According to DFT (LDA), TiMoN2 (space group P-3m1) (+1.5% biaxial strain in the (0001) plane) has a volume per atom of 10 Å3/atom. According to HSE03, Y2HfTiO7 (space group Cm, no. 8) (-3% biaxial strain in the (010) plane) has a theoretical bandgap of 5.5 eV. According to DFT-PBEsol, Ti4CdAlC2 (space group P-6m2, no. 187) (-1.6% biaxial strain in the (10-10) plane) has a volume per atom of 14 Å3/atom. According to RPBE, Sr2HfSnO6 (space group I4/m, no. 87) has a m_e* of 0.39 mₑ. According to PET-OMat-S+D3(BJ) (machine-learned potential), zinc blende common salt has a formation enthalpy of -2.0 eV per atom. Measurements on NaCl (Fm-3m) find a formation enthalpy of -411 kJ/mol (298 K, thermochemical table). According to DFT-PBEsol, CoGe (space group Pm-3m) has a volume per atom of 12 Å3/atom. According to DFT (LDA), GeTiO4 (space group Pmn21) (on the lattice of GeSiO4) has an average distance from each atom to its closest neighbor of 1.824 angstrom and an average Ti-site bond length (6 nearest neighbors) of 1.867 angstrom. At the MACE-MPA-0 (machine-learned potential) level, NaZnHBr2 (space group Pmmm, no. 47) shows a formation enthalpy of -0.9 eV per atom. According to DFT-PBEsol, GaScO3 (space group R-3c, no. 167) has a m_e* of 0.40 mₑ. According to DFT-PBEsol, NaScO2 (space group I41/amd, no. 141) (at 1.5 GPa) has a lowest ω_opt(Γ) (< 0 if imaginary) of 127.1 cm-1, a mean electronic dielectric constant ε_∞ of 4.223, a mean long-wavelength refractive index of 2.055 and a birefringence Δn (n_e − n_o) of 0.011. According to MACE-MPA-0 (machine-learned potential), Al2InGa3Sb6 (space group P31m, no. 157) (-2.4% biaxial strain in the (0001) plane) has a volume per atom of 30 Å3/atom. At the SCAN level, KBiTiO4 (space group P4/nmm) shows a harmonic mean of the directional hole effective masses of 0.950 mₑ. According to MACE-MPA-0 (machine-learned potential), LuMnHg2 (space group P4/mmm) has a formation enthalpy of -0.1 eV per atom. At the rev-vdW-DF2 level, h-boron nitride (+1.2% uniaxial strain along [11-20]) shows a volume per atom of 9 Å3/atom. As measured, unstrained BN (P63/mmc) has a volume of 9.04 Å³/atom (diffraction). At the DFT-PBE level, GaAl2N3 (space group P3m1, no. 156) shows a volume per atom of 11 Å3/atom. According to rev-vdW-DF2, fluorite-type PtGa2 has a volume per atom of 18 Å3/atom. As measured, it has a volume of 17.21 Å³/atom (diffraction).